First-principles data

HSE06+D3(BJ) run on Al5N4 (R-3m, rhombohedral) finished: electronic density of states near the Fermi level (within about 0.2 eV) = 0.037 states/eV per atom
HISS run on H4NiO2Br2 (C2/m) finished: total magnetic moment per atom = 0.22 μB/atom
PBEsol run on Hf3NbN4 (Pmmm, orthorhombic) finished: formation enthalpy = -1.71 eV per atom
PBEsol run on Na2TeO3 (P321, trigonal) finished: calculated smallest direct gap = 3.379 eV
LDA run on GaBP2 (R3m), +0.5% biaxial strain in the (10-10) plane finished: calculated smallest direct gap = 1.272 eV
HSE12s run on Zr2PdAuCu2In2 (P-4m2, tetragonal) finished: cell volume per atom = 17.6 Å^3/atom
r2SCAN run on emplectite CuBiS2 finished: cell volume per atom = 22.0 Å^3/atom; vs lab value: volume 21.81 Å³/atom (diffraction)
PBEsol run on WTiSiGe3 (Amm2) finished: incompressibility = 165 GPa